Within PBEsol, a (110)-oriented surface of YInN2 (No. 123) (d_slab = 4.8 Å) is found to have a mean nearest-neighbour distance of 2.267 Å, a film thickness t from the outermost nuclear positions of 2.441 Å and a min. internuclear distance of 2.249 Å. AuCu3-type ScIn3 (Pm-3m) was studied in LDA, where its electronic density of states near the Fermi level (within about 0.2 eV) equals 0.490 states/eV per atom. A neutral Zr vacancy in HfZrN2 (P-6m2) (36-atom cell, from the pure elements) was studied in r2SCAN, where its E_form equals 3.81 eV. A (101)-oriented surface of CuO (No. 131) (d_slab = 10.1 Å) was studied in PBE (remark: doubtful: it includes the strain energy of another functional's geometry), where its surface formation energy equals 0.58 J/m^2. Lu2Si2O7 (No. 12) was studied in HSE03, where its calculated band gap equals 6.28 eV. As measured, it has an optical gap of 7.15 eV (10 K, exciton peak in synchrotron VUV luminescence excitation). Ag substituting for Ir (site 2 of 2) in VIr3 (I4/mmm) (1 in 24) was studied in r2SCAN, where its electronic density of states near the Fermi level (within about 0.4 eV) equals 0.707 states/eV per atom. PdCo5NiAgIn4 (No. 25) was studied in SevenNet-0 (machine-learned potential), where its heat of formation equals 0.15 eV per atom. Within PBEsol, Ti2CSi (No. 44) is found to have an a-axis length of 2.941 Å, a lattice parameter b of 7.033 Å, a cell parameter along the c axis of 4.655 Å, a density of 4.686 g/cm³, a mean nearest-neighbour distance of 2.116 Å and a min. internuclear distance of 1.975 Å. MgCu2-type ZrZn2 was studied in PBEsol (remark: doubtful), where its electronic density of states near the Fermi level (within about 0.4 eV) equals 0.941 states/eV per atom. A neutral Ta-site vacancy (site 2 of 2) in TaWN2 (No. 25) (24-atom host supercell, chemical potentials taken from the elemental phases) was studied in PBE, where its E_form equals 0.64 eV. Within r2SCAN, a neutral S-site vacancy in Al2CS (No. 160) (-2% biaxial strain in the (0001) plane of the ordered structure, 28-atom supercell, referenced to the pure elements) (remark: doubtful: it includes the strain energy of another functional's geometry) is found to have an E_form of 3.39 eV. Within WC, a (100)-oriented surface of GeSi2C2Sn (No. 119) (d_slab = 5.2 Å) (remark: doubtful: it includes the strain energy of another functional's geometry) is found to have a surface formation energy of 1.47 J/m^2.